At the HSE06 level, a freestanding sheet of PbSe (-0.5% uniaxial strain in its plane, at right angles to a shortest lattice vector) shows a calculated band gap of 1.63 eV.
At the r²SCAN level, Pb2TiNbO6 in P4/mmm (at 20 GPa) shows a calculated band gap of 0.00 eV.
According to PBE, Nb2Mo2CN3 in P2/m, No. 10 (+1% uniaxial strain along [010]) has a calculated band gap of 0.00 eV.
At the LDA level, Na2MoO4 in Fd-3m, No. 227 shows a calculated band gap of 4.37 eV. In experiments on Na2MoO4 (Fd-3m), the optical gap is 4.57 eV (absorption edge from [F(R)hv]^2 plot, UV-Vis diffuse reflectance).
According to PBE, α-LiAlO2 in R-3m, No. 166 has a calculated band gap of 6.81 eV.
According to WC, YSc2InN4 in P2/m, No. 10 (+2.25% biaxial strain in the (001) plane) has a calculated band gap of 0.68 eV.
According to PBEsol, gamma-Si3N4 in Fd-3m has a calculated band gap of 3.28 eV. As measured, Si3N4 (Fd-3m) has a band gap of 4.8 eV (cubic spinel, powder, soft X-ray absorption and emission spectroscopy).
According to PBE+D3(BJ), InAl7N8 in P4/mmm (+3% biaxial strain in the (001) plane) has a calculated band gap of 2.49 eV.
According to GW (G₀W₀@PBE), TiSiO4 in Cmmm, No. 65 has a calculated band gap of 2.70 eV.
At the r²SCAN level, In6PAs4Sb in P3m1, No. 156 (-1.2% uniaxial strain along [0001]) shows a calculated band gap of 0.00 eV.
At the PBEsol level, WAsO4 in I41/a, No. 88 shows a calculated band gap of 0.00 eV.
According to HSEsol, a sheet of CoVS2Br2 has a calculated band gap of 0.00 eV.